Simulation summary

palmierite-type Nb2Ba3O8 | MS1 | volume 18 Å³/atom; vs measured: volume 17.29 Å³/atom (diffraction)
GaOsO4 [P21/c], biaxially strained by +0.5% in the (100) plane | r2SCAN | volume 11 Å³/atom
Sc3S4 [I-43d] | PBEsol | volume 17 Å³/atom
zinc-blende BeTe | r2SCAN | volume 23 Å³/atom
IrGe [P63/mmc] | HSEsol | volume 16 Å³/atom; vs measured: IrGe (Pnma): volume 15.37 Å³/atom (diffraction)
Zr2InN [P63/mmc], -0.5% uniaxial strain along [0001] | HISS | volume 17 Å³/atom
Pb4SeS3 [Cmmm] | r2SCAN | volume 27 Å³/atom
Zn3Pd2Y [P6/mmm] | vdW-DF-cx | volume 17 Å³/atom
Sn3Fe2La9 [P-3m1] | PET-OMat-S (machine-learned potential) | volume 31 Å³/atom
CV2 [Pbcn], at 10 GPa | GFN1-xTB (tight binding) | volume 10 Å³/atom; vs measured: CV2 (Pbcn) at ambient pressure: volume 10.99 Å³/atom (diffraction)
KCaClBr2 [Cmcm] | PBEsol | volume 30 Å³/atom
CSe2 [Cmce] | LDA | volume 24 Å³/atom